DFT results

Formula; Symmetry; System; Theory; Calculated band-gap energy [eV]; expt.
orthorhombic Hg4CdSSe4; Imm2; -; LDA; 0.00; -
trigonal Hf2SeTe3; P3m1; -; PBE; 0.00; -
cubic SnSi3C4; P-43m; -1% [111] uniaxial strain; GW (G0W0 from PBE); 2.42; -
tetragonal Ru4Pt2NiAl7 intermetallic; P4mm; -1.6% [110] uniaxial strain; r2SCAN; 0.00; -
hexagonal Nb3Te4 (niobium telluride); P6_3/m; ε = -3% along [1-100], all other strain components zero; WC; 0.00; unstrained Nb3Te4 (Nb3Te4 type, P63/m): band gap = 0 eV (a metal, no gap)
tetragonal CsRbAg2F6 (cesium rubidium silver fluoride); P4/mmm; ordering with P4/mmm symmetry, 67% of pairs unlike; r2SCAN; 0.00; -
monoclinic CuBO2; P2_1/c; -; HSE06; 3.16; -
trigonal Zn2SeTe; P3m1; -; r²SCANh; 1.52; ZnSe0.5Te0.5 (alloy, F-43m): band gap = 2.12 eV
3C-SiC; F-43m; -; LDA; 1.32; band gap = 2.36 eV (3C, approximate)
orthorhombic TiSi2O6; C222; -; PBEsol; 4.25; -
orthorhombic HfZrTi2O8 (hafnium zirconium titanium oxide); Imm2; -; PBE; 2.36; -
trigonal GaInPAs; P3m1; biaxially strained by +0.5% in the (11-20) plane; PBE0@PBE; 1.67; -
SrSnZr2O6; P4/mmm; at 4 GPa; HSE06@PBE; 4.20; -
P (elemental phosphorus); -; 2D slab, uniaxial strain εxx = -0.8%, x ∥ shortest lattice vector; PW91; 0.73; -
MoW3Se8 (molybdenum tungsten selenide); -; 2D slab, +3% in-plane biaxial strain; r2SCAN; 1.19; -
tetragonal K2NaBiF6 (potassium sodium bismuth fluoride); P4/mmm; -; mBJ; 4.72; -
Cs2FeGaS4; C2; +3% biaxial strain in the (001) plane; WC; 0.79; -
CuInTe2; C2/m; +1% biaxial strain in the (100) plane, other dimensions held; PBE+D4; 0.00; unstrained CuInTe2 (chalcopyrite, I-42d): band gap = 0.95 eV (298 K)
orthorhombic Ti3ZrSi2Ge2; Pmm2; -; PBEsol; 0.00; -
GaAl3N4; P-43m; -; HSE06@PBE; 4.68; Al0.75Ga0.25N (alloy, wurtzite, P63mc): band gap = 5.25 eV (film, 300 K, deep-UV photoluminescence)
HgZnSTe; Pmm2; +0.8% biaxial strain in the (001) plane; PBE; 0.00; -
tetragonal BaPbSn2O6 (barium lead tin oxide); P4/mmm; +0.8% [110] uniaxial strain; r2SCAN; 1.84; -
rock-salt caesium fluoride; Fm-3m; -; HSE06@PBE; 7.25; band gap = 9.9 eV (rocksalt)
epsilon-V2LiO5; -; -; PBE; 0.22; -